crystal; symmetry; system; functional; remark; result; measured
B20 NiSi; -; -1.5% uniaxial strain along [110]; SevenNet-0 (machine-learned potential); -; volume 11 Å³ per atom; unstrained NiSi (Pnma): volume 12.09 Å³/atom (diffraction)
rhombohedral MnCl3; R3; -; r2SCAN+rVV10; doubtful: the gap is so narrow that the bands may be inverted; hole mass (harmonic mean over directions) 4.580 m_e; -
cubic AgRu2Ta; Fm-3m; at 10 GPa; LDA+SOC; -; "density of states within about 0.2 eV of the Fermi level 1.221 states/eV per atom; mean Fermi velocity 3.205 10⁵ m/s"; -
orthorhombic ordered BaZr0.5Ti0.5O3; Pmm2; -2.25% biaxial strain in the (001) plane; GLLB-SC; -; electron effective mass 1.06 electron masses; -
Nb2Te3Se; -; sheet; DFT (PBE); -; formation energy -0.5 eV per atom; -
wurtzite AlP; -; -; r2SCAN+D4; -; computed smallest direct gap 2.962 eV; AlP (zincblende, F-43m): smallest direct gap 3.62 eV (300 K, excitonic gap, photoluminescence)
rhombohedral CuLaO2; R-3m; on the lattice of YCuO2; HSE06 hybrid DFT; -; computed smallest direct gap 4.122 eV; -
tetragonal NbBiO4; P-4m2; -; DFT (PBEsol); -; computed band gap 0.5 eV; NbBiO4 (Pnna): band gap 3.08 eV (powder, diffuse reflectance)
tetragonal ordered SrHf0.5Ti0.5O3; I4/m; -1.5% biaxial strain in the (001) plane; vdW-DF2; -; "energy relative to the unstrained cell 5.440 meV/atom; mean in-plane stress, positive in tension -4.301 GPa"; -
orthorhombic Ti2AuYO6; Pmn2_1; -; r2SCAN meta-GGA; -; electron effective mass 2.11 electron masses; -
monoclinic ordered Al0.25In0.75N; Cm; -; HSE06 hybrid DFT; -; computed band gap 1.6 eV; -
orthorhombic AlGaInSb3; Imm2; -; DFT (PBE); -; formation energy -0.1 eV per atom; -
TeSe3; P4/mmm; -0.8% uniaxial strain along [001]; r2SCAN+D3(BJ); -; "mean Fermi velocity 13.03 10⁵ m/s; energy relative to the unstrained cell 0.951 meV/atom; uniaxial stress, positive in tension -1.149 GPa"; -
hexagonal Mo2TaC3; P-6m2; +1.6% uniaxial strain along [0001], other dimensions held; DFT (PBE); -; "mean distance to the nearest neighbour 2.218 Å; shortest distance from Ta to its first shell of neighbours 2.253 Å; longest distance from Ta to its first shell of neighbours 2.309 Å"; -
2H-ZnS; -; -3.6% biaxial strain in the (11-20) plane; DFT (PBE); without LO-TO splitting; highest zone-center phonon 346 cm⁻¹; unstrained ZnS (F-43m): highest zone-centre phonon 276.9 cm⁻¹ (inelastic neutron scattering at room temperature)
tetragonal Co2VTa; P4/mmm; -; DFT (PBE); -; magnetic moment 0.2 μB per atom; -
wurtzite BN; -; -2.25% biaxial strain in the (0001) plane, other dimensions held; PET-OMat-S (machine-learned potential); without LO-TO splitting; highest zone-center phonon 1151 cm⁻¹; unstrained BN (hexagonal layered (h-BN), P63/mmc): highest zone-centre phonon 1365 cm⁻¹ (powder, Raman spectroscopy)
Sr2TiN2Cl2; I4/mmm; -; SevenNet-0 (machine-learned potential); -; "elastic constant C44 21.67 GPa; Poisson's ratio (Hill average) 0.229; longitudinal speed of sound in a polycrystal 4.817 km/s; transverse speed of sound in a polycrystal 2.857 km/s; elastic Debye temperature 356.4 K"; -
BaCuF4; Cmc21; +1% uniaxial strain along [100]; DFT (PBEsol); -; longest distance from Cu to its first shell of neighbours 2.208 Å; -
monoclinic ordered Hf0.25Zr0.5Ti0.25Se2; P2/m; +0.5% biaxial strain in the (100) plane; r2SCAN+D3(BJ); -; volume 25 Å³ per atom; -
tetragonal ordered Cd0.5Zn0.5Te; P-4m2; +1.6% uniaxial strain along [001]; MS2; -; "hole mass (harmonic mean over directions) 0.199 m_e; energy relative to the unstrained cell 0.797 meV/atom; uniaxial stress, positive in tension 0.550 GPa"; -
ZrFeGe2; Immm; -; DFT (PBE); -; formation energy -0.5 eV per atom; -
zinc-blende AlAs; F-43m; +4.5% uniaxial strain along [001], other dimensions held; DFT (PBE); -; "lowest optical phonon at the zone centre (negative if imaginary) 327.8 cm⁻¹; mean electronic relative permittivity 10.02"; unstrained AlAs (sphalerite, F-43m): electronic permittivity 8.16 (extrapolated to high frequency)
Co2PtAl; Pmmm; +0.8% biaxial strain in the (100) plane; EAM (force field); -; volume 13 Å³ per atom; -